At the vdW-DF-cx level, a neutral Si vacancy in bridgmanite (MgSiO3) [Pnma] (40-atom cell) shows a net spin magnetization integrated over the cell of 4 μB and a largest on-site spin moment of 0.436 μB.
According to GGA-PBE, the (110) surface of InZrCN [P4/mmm] (7.0 Å film) has a ⟨d<sub>NN</sub>⟩ of 2.246 Å, a film thickness t from the outermost nuclear positions of 4.852 Å and a closest atom–atom distance of 2.172 Å.
According to GGA-PBE, the (110) surface of AlN [F-43m] (18.6 Å film) has a calculated direct gap E<sub>g</sub>,dir of 2.887 eV. In the lab, AlN (F-43m) shows a smallest direct gap of 5.93 eV (film, spectroscopic ellipsometry).
At the GGA-PBEsol level, a V<sub>Mg</sub><sup>×</sup> center in ordered Mg<sub>0.5</sub>Hg<sub>0.5</sub>Se [#8] (+2% equibiaxial strain in (10-10) ∥ cubic {211}, supercell size: 36 atoms) shows a calculated largest eigenvalue gap in the neighborhood of the Fermi level of 0.486 eV and a calculated electronic gap between occupied and empty levels of 0.000 eV.